Calculated properties

| crystal | symmetry | case | theory | remark | highest-frequency Γ mode without LO–TO splitting [1/cm] | experiment |
|---|---|---|---|---|---|---|
| B2Al2PSb2As | C2, No. 5 | - | PBEsol | without LO-TO splitting | 606 | - |
| Ca4Cu | Pm-3m, No. 221 | - | MACE-MPA-0 (machine-learned potential) | without LO-TO splitting | 198 | - |
| Sc2Te3 | R-3c, No. 167 | - | PET-MAD-S 1.6 (machine-learned potential) | without LO-TO splitting | 261 | - |
| Na2CuAg3Cl6 | C2, No. 5 | -2.4% isotropic strain within the (100) plane | PBEsol | without LO-TO splitting | 246 | - |
| Cu4TiTe4 | I-42m, No. 121 | - | r²SCAN | without LO-TO splitting | 281 | - |
| AlGa3S2Se4 | Cm | - | r²SCAN | without LO-TO splitting | 476 | - |
| AlB2-type CaSi2 | P6/mmm, No. 191 | - | SevenNet-0 (machine-learned potential) | without LO-TO splitting | 273 | CaSi2 (layered Zintl phase, R-3m): highest zone-centre phonon 415 cm⁻¹ (powder, Raman spectroscopy) |
| Cd2Hg3Zn3Se8 | P3m1, No. 156 | - | PET-MAD-S 1.6 (machine-learned potential) | without LO-TO splitting | 228 | - |
| Au2BrI | P-421m, No. 113 | uniaxially strained by -1% along [110] | rVV10 | without LO-TO splitting | 213 | - |
| In2TlAl2Sb5 | Imm2, No. 44 | under 6 GPa | PET-OMat-S (machine-learned potential) | without LO-TO splitting | 341 | - |
| PbTe2 | I4/mcm, No. 140 | [110]–[001] shear strain: +2.25% | SevenNet-0 (machine-learned potential) | without LO-TO splitting | 170 | - |
| Ni2AuCd | P4/mmm, No. 123 | uniaxially strained by -0.5% along [100] | BEEF-vdW | without LO-TO splitting | 206 | - |
| BaSr2CaSe4 | P2/m | -3% uniaxial strain along [100] | HSE06 | without LO-TO splitting | 189 | - |
| VW | Fd-3m, No. 227 | -0.75% isotropic strain within the (111) plane | PET-OMat-S (machine-learned potential) | without LO-TO splitting | 285 | - |
| Zn4Si | I4/m | - | PBEsol | without LO-TO splitting | 198 | - |
| GaAl3As4 | P-43m | +1.5% biaxial strain in the (001) plane | r²SCAN | without LO-TO splitting | 376 | - |
| Ti2SSeTe2 | P3m1, No. 156 | - | rVV10 | without LO-TO splitting | 308 | - |
| ZrPbO4 | I41/a | - | PET-OMat-S (machine-learned potential) | without LO-TO splitting | 620 | - |
| TiIrGa5 | P4/mmm, No. 123 | - | PBEsol | without LO-TO splitting | 255 | - |
| SrAg4Sb2 | R-3m, No. 166 | uniaxially strained by +3% along [11-20] | PET-OMat-S (machine-learned potential) | without LO-TO splitting | 129 | - |
| Ruddlesden-Popper Sr2TiO4 | I4/mmm | - | PBEsol | without LO-TO splitting | 558 | highest zone-centre phonon 578 cm⁻¹ (powder, Raman) |
| MgCd3Te4 | P3m1, No. 156 | in the MgZn3Te4 lattice | r²SCAN | without LO-TO splitting | 316 | - |
| MgPb2S2Se | I4/mmm, No. 139 | under 8 GPa | r²SCAN | without LO-TO splitting | 337 | - |
| AgCuIn2Te4 | I-42m, No. 121 | +2% (001) biaxial strain, out-of-plane dimension fixed | r²SCAN | without LO-TO splitting | 164 | - |